We ran HSE12s on a (001) thin film of Ga3Pd2Mg2 (thickness: approx. 12 Å, indexing: ordered cell, substitution: Al for outermost Ga) and found that its D(E) averaged from about 0.2 eV below to about 0.2 eV above E_F is 0.292 states/eV per atom.
We ran hybrid DFT (HSE06) on a neutral Ge monovacancy in WTaGe2Si2 (P4/mmm) (24-site supercell, all Δμ = 0 relative to the elemental phases) (remark: doubtful: it includes the strain energy of another functional's geometry) and found that its defect formation enthalpy ΔH_f is 2.86 eV.
We ran SevenNet-0 (machine-learned potential) on Se substituting for Br in Cs2NiBrCl5 (I4mm) (1 in 4) and found that its substitution energy is 1.04 eV.
We ran hybrid DFT (HSE06) on NiFe3Mn3 (R3m) and found that its D(E) averaged from about 0.4 eV below to about 0.4 eV above E_F is 0.486 states/eV per atom, its spin polarisation of the electronic states near the Fermi level is -55.24 % and its maximum atom-resolved spin moment is 3.809 Bohr magnetons.
When V5MnSi2 (P-4m2) is calculated with DFT (r2SCAN), the cell length a is 4.609 Å and the c lattice constant is 4.631 Å.
We ran rMS-RPBEl on a neutral Ba vacancy in Ba2Bi2O2Te3 (C2/m) (27-atom cell) and found that its theoretical largest E_g near the Fermi energy is 1.306 eV and its theoretical E_gap (HOMO-LUMO) is 0.000 eV.
We ran hybrid DFT (HSE06) on the (101) surface of YGeS (P4/nmm) (17.2 Å film) and found that its work function φ is 4.36 eV.
When RhCa2(100) surface (I4/mcm) (thickness t = 10.4 Å) is calculated with TM (remark: doubtful: it includes the strain energy of another functional's geometry), the specific surface energy is 0.74 J/m².
When Pt2Mg5Ba (Immm) is calculated with DFT (r2SCAN), the heat of formation is -0.61 eV/atom.
We ran hybrid DFT (HSE06) on InAl4N5 (I-4) and found that its theoretical largest E_g near the Fermi energy is 4.158 eV and its theoretical E_gap (HOMO-LUMO) is 4.158 eV. Experimentally, Al0.8In0.2N (alloy, P63mc) has a band gap of 4.44 eV (film, in the basal plane, 300 K, spectroscopic ellipsometry).
When a (0001) thin film of Al3Cr (approx. thickness 9 Å, Ga instead of the outermost Al) is calculated with DFT (r2SCAN), the theoretical electronic band gap is 0.00 eV.
When Al4InAsSb4(11-20) surface (R3m) (thickness t = 4.3 Å) is calculated with MS1, the CBM depth below vacuum is 3.60 eV.
When Nb at the Co position in FeSi-type CoSi (substitution level 1/16) is calculated with MS-PBEl (remark: doubtful: it includes the strain energy of another functional's geometry), the substitution energy is 2.74 eV.
When Sn3Ag4Ba2Ge (P-4m2) is calculated with hybrid DFT (HSE06), the D(E) averaged from about 0.4 eV below to about 0.4 eV above E_F is 0.413 states/eV per atom.
We ran DFT (r2SCAN) on the (100) surface of TiNb5 (Cmmm) (4.6 Å film) and found that its work function φ is 4.44 eV.
We ran DFT (r2SCAN) on ZnCaBa(010) surface (C2/m) (thickness t = 8.9 Å) and found that its D(E) averaged from about 0.2 eV below to about 0.2 eV above E_F is 1.029 states/eV per atom.
When SnCu3(111) surface (Pm-3m) (thickness t = 4.4 Å) is calculated with DFT (r2SCAN), the specific surface energy is 0.87 J/m².
We ran DFT (LDA) on hcp Co(0001) surface (thickness t = 6.0 Å) and found that its total magnetic moment per atom is 1.61 μ_B/atom.
We ran DFT (r2SCAN) on Cu2NiCo4(11-20) surface (R3m) (thickness t = 4.9 Å) and found that its work function φ is 4.46 eV.
We ran hybrid DFT (HSE06) on Sn at the In position (site 1 of 2) in In2ZnRh4Fe (P4/mmm) (with 25% tin) and found that its D(E) averaged from about 0.4 eV below to about 0.4 eV above E_F is 0.226 states/eV per atom, its spin polarisation of the electronic states near the Fermi level is -9.38 %, its M_tot per cell is 9.404 Bohr magnetons and its maximum atom-resolved spin moment is 3.721 Bohr magnetons.
We ran DFT (r2SCAN) on NiNaO2(010) surface (Pmmn) (thickness t = 4.5 Å) (remark: doubtful: the average over energy may be far from the value at the Fermi level itself, and can even change the other way) and found that its D(E) averaged from about 0.2 eV below to about 0.2 eV above E_F is 0.374 states/eV per atom.
When BiIrY (P31m) is calculated with DFT (PBEsol), the D(E) averaged from about 0.4 eV below to about 0.4 eV above E_F is 0.481 states/eV per atom.
When a (111) thin film of Al3Ti (~9 Å thick) is calculated with DFT (PBEsol), the D(E) averaged from about 0.2 eV below to about 0.2 eV above E_F is 0.424 states/eV per atom.
When SnPd8Pt2 (P-1) is calculated with optB88-vdW, the D(E) averaged from about 0.4 eV below to about 0.4 eV above E_F is 1.177 states/eV per atom.